When wurtzite InAs is calculated with HSE, the theoretical minimum direct band gap is 0.279 eV. Measurements on InAs (wurtzite, P63mc) find a band gap of 0.48 eV (nanostructure, 10 K, polarized photocurrent spectroscopy).
When LiSrP in P-62m (with the lattice vectors of LiBaP) is calculated with HSE06@PBE, the theoretical minimum direct band gap is 2.206 eV.
When Mg2SnZnO4 in I4mm (external pressure of 2 GPa) is calculated with GGA-PBEsol, the theoretical minimum direct band gap is 2.333 eV.
When ordered Sn0.25Si0.75O2 in Immm is calculated with GGA-PBE, the theoretical minimum direct band gap is 3.246 eV.